Simulation summary

Q: What does M06 give for tetragonal SiS2 (ε_biax = +0.8% in the (110) plane)?
A: The calculated minimum direct energy gap is 5.131 eV.

Task: estimate the LDA result for wurtzite InP (-0.8% [11-20] uniaxial strain).
Answer: calculated minimum direct energy gap 0.408 eV
When InP (P63mc) is measured, the band gap is 1.42 eV (nanostructure, 300 K, photoluminescence).

Q: What does HISS give for La2Se3 [P21/m]?
A: The calculated minimum direct energy gap is 2.494 eV.
Measurements on La2Se3 (I-43d) find a band gap of 2.3 eV.

Q: What does r²SCAN give for AuKCs3I2Cl [Pm, monoclinic] (same cell size and shape as Cs3RbAuI2Cl)?
A: The calculated minimum direct energy gap is 3.789 eV.

Task: estimate the HSE result for low cristobalite (SiO2) (ε_biax = +2% in the (100) plane).
Answer: calculated minimum direct energy gap 7.330 eV
Experiment gives unstrained SiO2 (P42/mnm) an optical gap of 8.75 eV (single crystal, 290 K, optical absorption threshold).

Q: What does r²SCAN give for BeCdO2 (beryllium cadmium oxide) [I-42d, tetragonal] (-2% [100] uniaxial strain)?
A: The calculated minimum direct energy gap is 2.011 eV.

Q: What does HSE give for Al3GaInN5 (aluminum gallium indium nitride) [Imm2, orthorhombic] (same cell size and shape as Sc3GaInN5)?
A: The calculated minimum direct energy gap is 2.283 eV.

Q: What does TASK give for bct Si [I4/mmm, tetragonal] (2 GPa)?
A: The calculated minimum direct energy gap is 0.836 eV.
In the lab, Si (phase not stated) at ambient pressure shows a smallest direct gap of 3.4 eV (4 K).